Simulation summary

| Crystal | Symmetry | Case | Theory | Remark | Result | expt. |
|---|---|---|---|---|---|---|
| AuCuSnTe3 | #11 | - | SOGGA | - | theoretical band gap 0.00 eV | - |
| CO2 (carbon dioxide) | #136 | under 4 GPa pressure | PBEsol+D3 | - | volume 11.0 Å³/atom | CO2 (Pa-3) at ambient pressure: volume = 14.82 Å³/atom (150 K, diffraction) |
| In2PbMnCl6 | #148 | - | PBEsol+SOC | - | largest spin moment on one atom 4.381 μB; largest orbital moment on one atom, in size 0.007 μB | - |
| Cd5Sn2S7 | C2/m | at 2 GPa | r²SCAN | - | onset of strong absorption (10 per μm) 1.365 eV; reflectance at 589 nm 40.83 %; refractive index at 589 nm 4.062; extinction coefficient at 589 nm 1.355; refractive index at 193 nm 1.452; extinction coefficient at 193 nm 1.951 | - |
| Ba3SSe2 | #164 | - | TASK | - | mean electron effective mass 0.43 m_e | - |
| RbGeBi | #186 | - | N12 | - | bulk modulus 21 GPa | - |
| Si3Ge4 | C2/m | - | GGA-PBEsol | doubtful | mean electron effective mass 0.26 m_e | - |
| ScAg2BiS4 | P2/m | - | r²SCAN | - | volume 20.9 Å³/atom | - |
| H5NCl2 | #44 | - | rev-vdW-DF2 | - | bulk modulus 15 GPa | - |
| 2H-barium nickelate | #194 | (11-20) plane strained biaxially by +2%, remaining dimensions unchanged | TPSSh | - | theoretical band gap 2.55 eV | - |
| Mg2Hg3Te5 | #119 | +1.6% (001) biaxial strain | GGA-PBEsol | - | volume 34.4 Å³/atom | - |
| α-tetrathiafulvalene (C6H4S4) | #14 | under 8 GPa pressure | DD-r²SCANH | - | theoretical band gap 1.86 eV | - |
| Co3CuAl6 | #156 | - | MACE-MPA-0 (machine-learned potential) | - | formation energy -0.44 eV/atom | - |
| Zn3S2Se | #186 | under 2 GPa pressure | B3PW91 | - | theoretical band gap 3.20 eV | - |
| BeZnSeTe | Pmm2 | - | mTASK | - | theoretical band gap 2.68 eV | - |
| HfSeTe | #156 | - | rVV10 | - | theoretical band gap 0.00 eV | - |
| C22H24S2 | #2 | under 1.5 GPa pressure | optB88-vdW | doubtful | hole mass (harmonic mean over directions) 2.608 m_e | - |
| Cr5Rh | #123 | - | GGA-PBEsol | doubtful | bulk modulus 219 GPa | - |
| Sn3Cd3Se2Te4 | #8 | - | r²SCAN+rVV10 | - | density 6.683 g/cm³; mean distance to the nearest neighbour 2.948 Å; lattice constant a 22.32 Å; lattice constant b 4.325 Å; lattice constant c 7.415 Å; β of the conventional cell 109.1 ° | - |
| Ge3SiC4 | #187 | +2% [11-20] uniaxial strain | GW (G0W0@r²SCAN) | - | theoretical smallest direct gap 2.094 eV | - |
| WZr2S4Se2 | #187 | - | optPBE-vdW | - | theoretical band gap 0.00 eV | - |
| Fe3Ni2 | #164 | - | PET-OMat-S (machine-learned potential) | - | bulk modulus 147 GPa | Fe0.60Ni0.40 (alloy, Fm-3m): bulk modulus = 129 GPa (paramagnetic-state modulus) |
| Zr4Ni5Ag3Sn4 | #215 | - | PET-OMat-S (machine-learned potential) | - | longitudinal speed of sound in a polycrystal 4.245 km/s; transverse speed of sound in a polycrystal 1.654 km/s; elastic Debye temperature 216.0 K | - |
| SbO2IF8 | #14 | under 2 GPa pressure | r²SCAN+D3(BJ)-ATM | - | theoretical smallest direct gap 3.415 eV | - |